At the SevenNet-l3i5 (machine-learned potential) level, a neutral hafnium vacancy (site 1 of 2) in Hf<sub>3</sub>CN<sub>2</sub> (C2/m, #12) (30-atom cell, from the pure elements) shows a defect formation energy of 3.66 eV.
At the r²SCAN level, the (100) surface of rutile VO2 (P42/mnm) (11.3 Å film) shows a computed band gap of 0.00 eV. Experimentally, bulk VO2 (P21/c) has an optical gap of 0.6 eV (threshold of d-d transitions, optical absorption).
According to GGA-PBEsol, a (1 1 1)-oriented Ge surface (13.1 Å film, hydrogen-capped) has a centre-to-centre vertical distance between the film's highest and lowest atoms other than hydrogen of 10.56 Å and a shortest distance between non-H atoms of 2.449 Å.
According to PW91, a two-dimensional (2D) nanosheet of 1T-TiTe<sub>2</sub> (1 layer) has a computed band gap of 0.00 eV. Measurements on bulk TiTe2 (P-3m1) find a band gap of 0 eV (metallic, no gap).
At the PBE+D3(BJ) level, a neutral sulfur vacancy (site 1 of 3) in Mo<sub>4</sub>S<sub>3</sub>Se<sub>4</sub>Te (P3m1, #156) (48-atom cell) (remark: doubtful) shows a total magnetic moment per cell of 0.124 Bohr magnetons and a maximum site-projected spin moment of 0.031 Bohr magnetons.
According to HSE06@PBE, low cristobalite (SiO<sub>2</sub>) has a computed band gap of 7.41 eV. As measured, SiO2 (phase not stated) has a band gap of 9.0 eV (300 K).
According to GGA-PBE, Ni4ZnCdO8 (I-4) has a total magnetic moment per atom of 0.29 μ_B/atom.
At the WC+SOC level, P substituting for Si (site 3 of 5) in SnSi5 (P-3m1) (10% P) shows a density of electronic states g(E) within roughly 0.4 eV on either side of the Fermi level of 0.157 states/eV per atom.
At the GGA-PBE level, a (1 0 0)-oriented SnGeSi surface (C2/m, #12) (6.2 Å film, hydrogen-capped) shows an ionisation energy of 4.67 eV.
At the GGA-PBE level, Ni<sub>3</sub>PtGeSi (P3m1, #156) (remark: doubtful: it includes the strain energy of another functional's geometry) shows an E<sub>form</sub> of -0.37 eV/atom.
At the GGA-PBE level, a (11-20)-oriented InBNP surface (P3m1, #156) (6.8 Å film) shows an ionisation energy of 4.83 eV.
According to MACE-MPA-0 (machine-learned potential), substitutional rhenium on the niobium site in SbNbTe<sub>4</sub> (P2/m, #10) (1 in 4) (remark: doubtful: it relaxed to a cell whose proportions differ from the given one's by over 8%) has an energy of substitution of 1.47 eV.